Calculated properties

GW (G0W0@PBE) gives rhombohedral BaCO$_3$ (R3m, rhombohedral) (+1.5% uniaxial strain parallel to [0001]) a computed E$_g$ of 7.03 eV. DFT-PBEsol predicts that TiAlN2 (P4/nmm) (on the lattice of ScAlN2) has a computed E$_g$ of 0.00 eV. mBJ gives zinc-blende InP (F-43m) (+0.75% biaxial strain in the (001) plane) a computed E$_g$ of 1.53 eV. Measurements on unstrained InP (F-43m) find a band gap of 1.3 eV (300 K). DFT (LDA) predicts that rocksalt PbTe has a computed E$_g$ of 0.56 eV. When it is measured, the band gap is 0.31 eV (rock salt, 300 K). PBE0 gives YPtAs (F-43m) (on the lattice of YPtSb) (remark: doubtful: the run may have ended in a false, metastable or unconverged electronic or spin state) a computed E$_g$ of 0.50 eV. PBE0 gives α-Li$_2$O a computed E$_g$ of 7.36 eV. Experimentally, it has a band gap of 8.0 eV. DFT-HSE06 predicts that hexagonal diamond Si (+0.8% uniaxial strain parallel to [11$\bar{2}$0]) has a computed E$_g$ of 0.85 eV. Measurements on unstrained Si (4-layer polytype, P63/mmc) find a band gap of 1.2 eV (optical transmission). DFT-PBE gives α-Sn (Fd$\bar{3}$m, cubic) ((001) plane strained biaxially by +4.5%) a computed E$_g$ of 0.00 eV. Experimentally, unstrained Sn (α, Fd-3m) has a band gap of 0.0 eV (300 K). DFT-HSE06 predicts that marcasite FeS2 (Pnnm) has a computed E$_g$ of 2.12 eV. BLYP predicts that tetragonal ordered Ta$_{0.5}$Nb$_{0.5}$P (P4/mmm, tetragonal) has a computed E$_g$ of 0.00 eV. DFT-PBEsol predicts that cubic AlCuIr (F$\bar{4}$3m, cubic) has a computed E$_g$ of 0.00 eV. GW (G0W0@PBE) predicts that gamma-CuBr (F-43m) (at 1.5 GPa) has a computed E$_g$ of 1.36 eV. Measurements on CuBr (cubic, F-43m) at ambient pressure find a band gap of 2.94 eV (293 K). MS2 predicts that HfSiC2 (P3m1) has a computed E$_g$ of 1.35 eV. GW (G0W0@PBE) gives tetragonal Al$_2$InPAs$_2$ (I$\bar{4}$m2, tetragonal) ((001) plane strained biaxially by +1.5%) a computed E$_g$ of 1.93 eV. DFT-PBE gives cubic ReO$_3$ (under 10 GPa pressure) a computed E$_g$ of 0.00 eV. In the lab, ReO3 (Pm-3m) at ambient pressure shows a band gap of 0 eV (metallic, no gap). PBE0@PBE gives tetragonal ordered ZnSe$_{0.5}$Te$_{0.5}$ (P$\bar{4}$m2, tetragonal) (under 4 GPa pressure) a computed E$_g$ of 2.78 eV. When ZnSe0.5Te0.5 (alloy, F-43m) at ambient pressure is measured, the band gap is 2.3 eV. GW (G0W0@LDA) gives orthorhombic OsSb$_2$ (Pnnm, orthorhombic) (remark: doubtful: the step to a band edge, which was taken from another method's bands, may not hold here) a computed E$_g$ of 0.80 eV. Experiment gives it a band gap of 0.2 eV. PBE0 gives marcasite-type FeSe$_2$ (Pnnm, orthorhombic) a computed E$_g$ of 2.21 eV. In experiments on FeSe2 (Pnnm), the band gap is 1.0 eV (orthorhombic). LAK gives B1 MgO (-1.6% uniaxial strain parallel to [001]) a computed E$_g$ of 6.01 eV. As measured, unstrained MgO (rock-salt, Fm-3m) has a band gap of 7.8 eV (approximate). HSEsol predicts that delafossite CuLaO$_2$ (R$\bar{3}$m, rhombohedral) has a computed E$_g$ of 3.91 eV. HSE06@PBE gives wurtzite ZnO (P63mc) (-0.5% biaxial strain in the (0001) plane) a computed E$_g$ of 2.58 eV. When unstrained ZnO (P63mc) is measured, the band gap is 3.37 eV (powder, 10 K, photoluminescence). DFT (LDA) predicts that fluorite CdF2 (Fm-3m) (+0.8% biaxial strain in the (001) plane) has a computed E$_g$ of 2.72 eV. Experiment gives unstrained CdF2 (Fm-3m) a band gap of 8.0 eV (approximate value). GW (G0W0@PBE) predicts that CdZnS2 (P-4m2) has a computed E$_g$ of 2.52 eV. DFT-r2SCAN gives L12 Ni$_3$Ge (fixed Ni$_3$Si cell) a computed E$_g$ of 0.00 eV. HSE06@PBE gives c-BN (under 6 GPa pressure) a computed E$_g$ of 5.88 eV. In experiments on BN (cubic (zincblende), F-43m) at ambient pressure, the band gap is 6.0 eV (indirect). DFT-r2SCAN predicts that fluorite-type Sn$_2$Pt (Fm$\bar{3}$m, cubic) (+3% [111] uniaxial strain, lateral dimensions fixed) has a computed E$_g$ of 0.00 eV. PW91 predicts that trigonal ordered Mg$_{0.5}$Hg$_{0.5}$Se (P3m1, trigonal) has a computed E$_g$ of 0.28 eV. vdW-DF-cx predicts that delafossite InAgO$_2$ (R$\bar{3}$m, rhombohedral) ((0001) plane strained biaxially by -0.5%) has a computed E$_g$ of 0.36 eV. Measurements on unstrained InAgO2 (R-3m) find a band gap of 2.0 eV. HSE06@PBE predicts that trigonal Cd$_2$MgTe$_3$ (P3m1, trigonal) has a computed E$_g$ of 1.87 eV. DFT-PBEsol predicts that rhombohedral Sr$_2$PBr (R$\bar{3}$m, rhombohedral) has a computed E$_g$ of 1.39 eV. DFT-PBEsol gives Mg3ZnO4 (Pm-3m) a computed E$_g$ of 2.24 eV. DFT-HSE06 gives HT-CoLiO2 (6 GPa) a computed E$_g$ of 4.19 eV.